{"formula": "Ru2Co", "sg": "Fmmm", "xc": "GGA-PBEsol", "formation enthalpy [eV atom⁻¹]": 0.5}
{"formula": "CaGaGeH", "sg": "P3m1", "case": "+2% biaxial strain in the (0001) plane", "xc": "r²SCAN", "harmonic average of the effective mass of holes over crystal directions [m₀]": 0.224, "ΔE vs. the undeformed cell [meV/atom]": 7.289, "avg. in-plane stress (+ = tension) [GPa]": 3.374}
{"formula": "TiPt3Si3Ge", "sg": "Pm", "case": "+2% uniaxial strain along [010]", "xc": "GGA-PBE", "average DOS within approximately ±0.2 eV of the Fermi level [states/eV per atom]": 0.543}
{"formula": "ThFe2", "sg": "Fd-3m", "xc": "GGA-PBEsol", "B_0 [GPa]": 117}
{"formula": "Ge7Si3", "sg": "R3m", "case": "at 2 GPa", "xc": "MACE-MPA-0 (machine-learned potential)", "mean atomic volume [Å³/atom]": 22}
{"formula": "2H-SiC", "sg": "P6_3mc", "case": "-1.2% uniaxial strain along [1-100]", "xc": "GGA-PBE", "computed energy gap [eV]": 2.2, "measured": "unstrained SiC (2H, P63mc): band gap 3.2 eV"}
{"formula": "diopside (CaMgSi2O6)", "sg": "C2/c", "case": "+1% biaxial strain in the (001) plane", "xc": "MACE-MPA-0+D3(BJ) (machine-learned potential)", "ΔE vs. the undeformed cell [meV/atom]": 1.672, "avg. in-plane stress (+ = tension) [GPa]": 2.317}
{"formula": "NaMgNdHg", "sg": "F-43m", "xc": "r²SCAN", "remark": "not the ground state", "total magnetic moment per atom [μB per atom]": 1.1}
{"formula": "MoTiN2", "sg": "P4/mmm", "xc": "GGA-PBEsol", "remark": "without LO-TO splitting", "highest phonon wavenumber at q = 0 (without LO–TO splitting) [cm⁻¹]": 524}
{"formula": "HfVN2", "sg": "Imm2", "xc": "revPBE", "average DOS within approximately ±0.2 eV of the Fermi level [states/eV per atom]": 0.392, "average Fermi velocity [10⁵ m/s]": 1.959, "spin polarisation near the Fermi level [%]": -33.69, "maximum atom-resolved spin moment [μ_B]": 0.572}
{"formula": "NbSSe", "case": "freestanding sheet, +0.5% biaxial strain in its plane", "xc": "GGA-PBE", "average nearest-neighbor distance [Å]": 2.529, "height difference Δz between the highest and lowest atoms [Å]": 3.222, "minimum distance from Nb to its nearest neighbors [Å]": 2.480, "longest Nb–X distance (X = first-shell neighbor) [Å]": 2.627}
{"formula": "HfWSiPd", "sg": "Pmmm", "case": "at 10 GPa", "xc": "GGA-PBE", "lowest zone-center optical phonon frequency (negative if imaginary) [cm⁻¹]": 100.0}
{"formula": "TaVS5", "sg": "I4mm", "case": "at 4.5 GPa", "xc": "GGA-PBEsol", "average DOS within approximately ±0.2 eV of the Fermi level [states/eV per atom]": 0.520}
{"formula": "Cu3Ge", "sg": "P-6m2", "xc": "GGA-PBEsol", "formation enthalpy [eV atom⁻¹]": 0.1}
{"formula": "TiW2VSi4", "sg": "Pmm2", "xc": "PET-MAD-S 1.6 (machine-learned potential)", "remark": "doubtful: it relaxed to a cell whose proportions differ from the given one's by over 8%", "B_0 [GPa]": 164}
{"formula": "Fe4Co3Pd", "sg": "P4/mmm", "xc": "GGA-PBE", "calculated density [g/cm³]": 8.657, "average nearest-neighbor distance [Å]": 2.468, "cell length a [Å]": 5.800, "c-axis length [Å]": 2.889, "⟨d_NN⟩ (Pd site, 8-fold coordination) [Å]": 2.591}
{"formula": "InAlN2", "sg": "P3m1", "case": "+1% biaxial strain in the (0001) plane, other dimensions held", "xc": "LAK", "harmonic average of the effective mass of holes over crystal directions [m₀]": 0.529, "ΔE vs. the undeformed cell [meV/atom]": 2.760, "avg. in-plane stress (+ = tension) [GPa]": 3.725}
{"formula": "TiSi2", "sg": "I4/mmm", "xc": "GGA-PBEsol", "ρ_0λ within the basal plane [10⁻¹⁶ Ω m²]": 6.764, "bulk resistivity × MFP, c direction [10⁻¹⁶ Ω m²]": 8.616}
{"formula": "Hf3NbO8", "sg": "P2/m", "xc": "PET-OMat-S (machine-learned potential)", "B_0 [GPa]": 207}
{"formula": "In3AlAs4", "sg": "Pmm2", "case": "on the lattice of In3AlP4", "xc": "PBE+D3", "computed direct band gap [eV]": 0.546}
{"formula": "LuAlGa2O6", "sg": "Cm", "xc": "GGA-PBEsol", "mean atomic volume [Å³/atom]": 12}
{"formula": "α-PbO2-type SnO2", "xc": "GGA-PBEsol", "Hill shear modulus [GPa]": 81.47, "polycrystalline Young's modulus (Hill) [GPa]": 212.8, "Hill-averaged Poisson ratio": 0.306, "isotropic aggregate V_P [km/s]": 6.459, "transverse sound velocity v_t of the polycrystalline aggregate [km/s]": 3.414, "measured": "SnO2 (P42/mnm): shear modulus 101.7 GPa, Young's modulus 233 GPa, longitudinal speed of sound 7.046 km/s (single crystal, Voigt-Reuss-Hill average of ultrasonic elastic constants), transverse speed of sound 3.809 km/s (single crystal, Voigt-Reuss-Hill average of ultrasonic elastic constants); SnO2 (rutile, P42/mnm): Poisson's ratio 0.294 (298 K, Hill average from single-crystal constants, ultrasonic pulse)"}
{"formula": "TaW3S2Se6", "sg": "Pm", "case": "-0.75% uniaxial strain along [001]", "xc": "PBE+D3(BJ)", "cell length a [Å]": 5.690, "cell length b [Å]": 3.282, "c-axis length [Å]": 12.42, "calculated density [g/cm³]": 9.095, "average nearest-neighbor distance [Å]": 2.501, "minimum distance from S to its nearest neighbors [Å]": 2.424}
{"formula": "Ti", "sg": "Fm-3m", "xc": "PET-OMat-S (machine-learned potential)", "B_0 [GPa]": 86, "measured": "Ti (α (hcp), P63/mmc): bulk modulus 105.1 GPa"}